DFT results

Task: estimate the GGA-PBE result for In<sub>5</sub>P<sub>2</sub>As<sub>2</sub>Sb (100) in I-4m2 (8.6 Å film).
Answer: electron affinity χ 3.9 eV

Q: What does DFT-LDA give for a freestanding sheet of WSSe in R3m (2 layers) (remark: doubtful)?
A: The electron affinity χ is 3.6 eV.

Q: What does GGA-PBEsol give for SiGeO<sub>4</sub> (110) in C222<sub>1</sub> (15.0 Å film)?
A: The electron affinity χ is 4.3 eV.

Q: What does DFT-LDA give for a Pb<sub>Ga</sub> center in In<sub>3</sub>GaAs<sub>4</sub> in P-43m (1 in 4)?
A: The calculated occupied-unoccupied gap is 0.000 eV.

Q: What does DFT-LDA give for PtPdSe2S2 in P-1 (remark: doubtful: it includes the strain energy of another functional's geometry)?
A: The heat of formation is -0.3 eV/atom.

Task: estimate the GGA-PBEsol result for TeSe<sub>3</sub> in Im-3m.
Answer: heat of formation 0.1 eV/atom

Q: What does GGA-PBE give for FeMoSi<sub>2</sub> (001) in P2<sub>1</sub> (4.7 Å film)?
A: The net magnetic moment μ is 0.6 Bohr magnetons per atom.

Task: estimate the PET-OMAD-S (machine-learned potential) result for TaMo<sub>3</sub>N<sub>4</sub> in P-3m1.
Answer: bulk modulus 339 GPa

Q: What does GGA-PBEsol give for InB5N6 in Cm?
A: The heat of formation is -0.8 eV/atom.

Task: estimate the GGA-PBE result for Ru<sub>2</sub>PtNi in P4mm.
Answer: lowest Γ-point phonon frequency excluding acoustic modes (imaginary reported as negative) 104.9 cm⁻¹

Q: What does PET-OMat-S+D3(BJ) (machine-learned potential) give for a freestanding sheet of Ga<sub>2</sub>TeSe in P3m1 (3 layers)?
A: The energy of cleavage is 0.3 J m⁻².

Q: What does GGA-PBE give for the (10-10) surface of TaAl in R-3m (6.8 Å film)?
A: The density of states within about 0.2 eV of the Fermi energy is 0.844 states/eV per atom.

Q: What does GGA-PBEsol give for a neutral V<sub>Ga</sub> center in Nb<sub>3</sub>Ga<sub>2</sub> in P4/mbm (30-atom cell, Ga-rich)?
A: The energy of formation is 3.5 eV.

Task: estimate the GGA-PBEsol result for a freestanding sheet of CdNiO<sub>2</sub> (remark: doubtful: it includes the strain energy of another functional's geometry).
Answer: enthalpy of mixing from the two-dimensional end members NiO and CdO of the same structure type 251.7 meV/atom

Task: estimate the GGA-PBE result for Mg<sub>3</sub>Au (0001) in P6<sub>3</sub>/mmc (8.5 Å film).
Answer: density of states within about 0.2 eV of the Fermi energy 0.350 states/eV per atom

Q: What does HSE06@PBE give for a freestanding sheet of ZrS<sub>2</sub> in P-3m1 (3 layers)?
A: The calculated E<sub>gap</sub> is 2.0 eV.
In the lab, bulk ZrS2 (1T octahedral layered, P-3m1) shows a band gap of 1.68 eV.